{"formula": "trigonal Ag-Ga-Sn compound Ag9Ga2Sn", "sg": "P-3m1", "xc": "DFT-r2SCAN", "theoretical density [g/cm^3]": 9.660, "mean NN distance [Å]": 2.874, "lattice parameter a [Å]": 5.869, "c [Å]": 7.082, "average distance from Ga to its 12 nearest neighbors [Å]": 2.908, "average distance from Sn to its 12 nearest neighbors [Å]": 2.945}
{"formula": "orthorhombic Pb2LaNbS5O", "sg": "Pmm2", "xc": "DFT-PBEsol", "theoretical density [g/cm^3]": 5.412, "mean NN distance [Å]": 2.448, "lattice parameter a [Å]": 3.958, "lattice parameter b [Å]": 8.924, "c [Å]": 7.145, "average distance between each O atom and its closest neighbour [Å]": 1.979}
{"formula": "tetragonal mercury gallium telluride HgGa2Te4", "sg": "I-42m", "xc": "DFT-r2SCAN", "theoretical density [g/cm^3]": 6.225, "mean NN distance [Å]": 2.683, "lattice parameter a [Å]": 5.992, "c [Å]": 12.64, "average distance from Ga to its 4 nearest neighbors [Å]": 2.658, "lab value": "a = 6.025, c = 12.037 Å (β); HgGa2Te4 (defect chalcopyrite or defect stannite): density = 6.42 g/cm³ (298 K)"}
{"formula": "rhombohedral cadmium mercury zinc selenide CdHg3Zn4Se8", "sg": "R3m", "xc": "DFT-PBE", "theoretical density [g/cm^3]": 6.211, "mean NN distance [Å]": 2.538, "lattice parameter a [Å]": 8.445, "c [Å]": 20.88, "average distance from Cd to its 4 nearest neighbors [Å]": 2.650, "average distance from Hg to its 4 nearest neighbors [Å]": 2.671}
{"formula": "cubic Li4Zn4AsP3", "sg": "P-43m", "xc": "DFT-PBEsol", "theoretical density [g/cm^3]": 4.044, "mean NN distance [Å]": 2.471, "lattice parameter a [Å]": 5.725, "average distance from P to its 8 nearest neighbors [Å]": 2.469, "average distance from As to its 8 nearest neighbors [Å]": 2.510}
{"formula": "cubic Si4Ge3C", "sg": "P-43m", "xc": "DFT-PBE", "theoretical density [g/cm^3]": 3.851, "mean NN distance [Å]": 2.164, "lattice parameter a [Å]": 5.284, "average distance from Ge to its 4 nearest neighbors [Å]": 2.386, "average distance from C to its 4 nearest neighbors [Å]": 2.031}
{"formula": "tetragonal Al2AsPO8", "sg": "I-4", "xc": "DFT-PBEsol", "theoretical density [g/cm^3]": 2.471, "mean NN distance [Å]": 1.636, "lattice parameter a [Å]": 7.185, "c [Å]": 14.98, "average distance from As to its 4 nearest neighbors [Å]": 1.694, "average distance from P to its 4 nearest neighbors [Å]": 1.535}
{"formula": "monoclinic In3Sb3SeTe4S4", "sg": "Cm", "xc": "PBE+D3(BJ)", "theoretical density [g/cm^3]": 5.908, "mean NN distance [Å]": 2.744, "lattice parameter a [Å]": 20.84, "lattice parameter b [Å]": 4.035, "c [Å]": 10.79, "β (conventional cell) [degrees]": 117.9}
{"formula": "monoclinic Cd4Zn2SeSTe4", "sg": "C2", "xc": "DFT (LDA)", "theoretical density [g/cm^3]": 5.896, "mean NN distance [Å]": 2.570, "lattice parameter a [Å]": 6.081, "lattice parameter b [Å]": 18.31, "c [Å]": 6.081, "β (conventional cell) [degrees]": 90.60}
{"formula": "trigonal Cs3Bi2AsF18", "sg": "P-3", "xc": "DFT-r2SCAN", "theoretical density [g/cm^3]": 4.748, "mean NN distance [Å]": 2.066, "lattice parameter a [Å]": 7.860, "c [Å]": 8.063, "average distance from As to its 6 nearest neighbors [Å]": 1.750, "average distance from Bi to its 6 nearest neighbors [Å]": 2.014}
{"formula": "triclinic Sn4Se5S3", "sg": "P1", "xc": "DFT-PBEsol", "theoretical density [g/cm^3]": 4.548, "mean NN distance [Å]": 2.472, "lattice parameter a [Å]": 6.626, "lattice parameter b [Å]": 6.658, "c [Å]": 8.226, "average distance from S to its 2 nearest neighbors [Å]": 2.422}
{"formula": "Si4GeC3", "sg": "P-43m", "xc": "DFT-PBEsol", "theoretical density [g/cm^3]": 3.643, "mean NN distance [Å]": 1.991, "lattice parameter a [Å]": 4.653, "average distance from C to its 4 nearest neighbors [Å]": 1.961, "average distance from Ge to its 4 nearest neighbors [Å]": 2.201}
{"formula": "SiGe5N8", "sg": "Pm", "xc": "DFT-PBEsol", "theoretical density [g/cm^3]": 4.954, "mean NN distance [Å]": 1.807, "lattice parameter a [Å]": 7.974, "lattice parameter b [Å]": 3.054, "c [Å]": 7.989, "β (conventional cell) [degrees]": 119.9}
{"formula": "hexagonal Lu-Al compound LuAl3", "sg": "P6_3/mmc", "xc": "DFT-r2SCAN", "theoretical density [g/cm^3]": 5.782, "mean NN distance [Å]": 2.812, "lattice parameter a [Å]": 6.108, "c [Å]": 4.549, "average distance from Lu to its 12 nearest neighbors [Å]": 3.023}
{"formula": "orthorhombic cesium gold germanide Cs3AuGe4", "sg": "Pmmn", "xc": "DFT-PBEsol", "theoretical density [g/cm^3]": 5.249, "mean NN distance [Å]": 2.942, "lattice parameter a [Å]": 7.101, "lattice parameter b [Å]": 12.94, "c [Å]": 6.103, "average distance from Cs to its 12 nearest neighbors [Å]": 3.871, "lab value": "a = 7.179, b = 12.993, c = 6.122 Å (on the paper's own axes)"}
{"formula": "tetragonal tungsten chromium rhenium oxide W2CrReO12", "sg": "I4/mmm", "xc": "DFT-PBE", "theoretical density [g/cm^3]": 6.139, "mean NN distance [Å]": 1.864, "lattice parameter a [Å]": 7.543, "c [Å]": 7.586, "average distance from Re to its 6 nearest neighbors [Å]": 1.874, "average distance from Cr to its 6 nearest neighbors [Å]": 1.862}
{"formula": "orthorhombic HfTiTaNbB8", "sg": "Pmmm", "xc": "DFT-PBEsol", "theoretical density [g/cm^3]": 8.945, "mean NN distance [Å]": 1.985, "lattice parameter a [Å]": 3.082, "lattice parameter b [Å]": 5.342, "c [Å]": 6.615, "average distance from Ti to its 12 nearest neighbors [Å]": 2.418}
{"formula": "SiGeN2O", "sg": "Cc", "xc": "DFT-PBE", "theoretical density [g/cm^3]": 3.639, "mean NN distance [Å]": 1.707, "lattice parameter a [Å]": 5.672, "lattice parameter b [Å]": 9.143, "c [Å]": 5.667, "β (conventional cell) [degrees]": 116.0}
{"formula": "monoclinic AgPtNi2Cd3Sn3", "sg": "Pm", "xc": "DFT-PBE", "theoretical density [g/cm^3]": 9.266, "mean NN distance [Å]": 2.691, "lattice parameter a [Å]": 5.483, "lattice parameter b [Å]": 4.506, "c [Å]": 8.078, "β (conventional cell) [degrees]": 90.27}
{"formula": "orthorhombic HfW2GeO8", "sg": "Immm", "xc": "DFT-PBEsol", "theoretical density [g/cm^3]": 9.409, "mean NN distance [Å]": 1.950, "lattice parameter a [Å]": 5.907, "lattice parameter b [Å]": 6.554, "c [Å]": 6.809, "average distance from W to its 6 nearest neighbors [Å]": 2.028}
{"formula": "orthorhombic SiS2", "sg": "Ibam", "xc": "PBE+D3(BJ)", "theoretical density [g/cm^3]": 2.143, "mean NN distance [Å]": 2.142, "lattice parameter a [Å]": 5.407, "lattice parameter b [Å]": 9.562, "c [Å]": 5.527, "average distance from S to its 2 nearest neighbors [Å]": 2.142, "lab value": "density = 2020 kg/m³ (298 K), a = 5.564 Å (structure determination, on the paper's own axes)"}
{"formula": "monoclinic SiAsPO7", "sg": "P2_1", "xc": "DFT-PBEsol", "theoretical density [g/cm^3]": 4.031, "mean NN distance [Å]": 1.615, "lattice parameter a [Å]": 4.430, "lattice parameter b [Å]": 7.309, "c [Å]": 6.459, "β (conventional cell) [degrees]": 104.3}
{"formula": "cubic Nb-In-Pb compound Nb6InPb", "sg": "Pm-3", "xc": "DFT-r2SCAN", "theoretical density [g/cm^3]": 9.651, "mean NN distance [Å]": 2.734, "lattice parameter a [Å]": 5.329, "average distance from Pb to its 12 nearest neighbors [Å]": 2.982, "average distance from In to its 12 nearest neighbors [Å]": 2.976}
{"formula": "NbW3Se2S2Te4", "sg": "Pm", "xc": "PBE+D3(BJ)", "theoretical density [g/cm^3]": 8.767, "mean NN distance [Å]": 2.549, "lattice parameter a [Å]": 5.872, "lattice parameter b [Å]": 3.368, "c [Å]": 13.19, "β (conventional cell) [degrees]": 90.61}